SrPbBr in R-3m, no. 166 by DFT (r2SCAN) (remark: doubtful: it relaxed to a cell whose proportions differ from the given one's by over 8%) -> volume 35.7 Å³ per atom
YNi2Si2 in P4/nmm, no. 129 by DFT (r2SCAN) -> volume 14.7 Å³ per atom; vs measured: YNi2Si2 (I4/mmm): volume = 14.97 Å³/atom (diffraction)
Y2CSe in R3m, no. 160 by DFT (r2SCAN) -> volume 20.3 Å³ per atom
Li2Nb2FeRuPb2 in P-4m2, 1 + 1 superlattice by hybrid DFT (HSE06) -> volume 15.3 Å³ per atom
Pt6AgAu in P4/mmm, 2 + 2 superlattice by DFT-PBEsol -> volume 15.4 Å³ per atom
In8BiSb in P-3m1, no. 164, m/n superlattice, m = 2, n = 2 by DFT (r2SCAN) (remark: doubtful: differences from other cells or methods may come from unequal k-meshes, smearings or other settings) -> volume 27.5 Å³ per atom
CrMoP2 in P-6m2, no. 187, m/n superlattice, m = 4, n = 4 by hybrid DFT (HSE06) -> volume 13.0 Å³ per atom
MoSi2-type Au2Al by DFT (r2SCAN) -> volume 16.4 Å³ per atom
TaNiPt in Amm2, no. 38, m/n superlattice, m = 1, n = 1 by EAM (force field) -> volume 14.3 Å³ per atom
Mn2Co4AlGe in P4/mmm, no. 123, m/n superlattice, m = 1, n = 1 by PET-OMat-S (machine-learned potential) -> volume 11.6 Å³ per atom
Ru2Ge in Pnma, no. 62 by DFT (r2SCAN) -> volume 13.7 Å³ per atom
SbRh3 in Pm-3m, no. 221 by SevenNet-0 (machine-learned potential) -> volume 15.6 Å³ per atom
W2HfVS8 in Pmm2, no. 25, m/n superlattice, m = 1, n = 1 by rev-vdW-DF2 -> volume 18.7 Å³ per atom
Pt2Rh2CuAl3 in Pmmm, no. 47, m/n superlattice, m = 1, n = 1 by DFT-PBEsol -> volume 13.6 Å³ per atom
Nb6GeSb in Pm-3, no. 200, m/n superlattice, m = 1, n = 1 by DFT (r2SCAN) -> volume 17.8 Å³ per atom
Ag3Sn in I4/mmm, no. 139 by DFT-PBEsol -> volume 18.2 Å³ per atom; vs measured: Ag3Sn (Pmmn): volume = 18.49 Å³/atom (diffraction)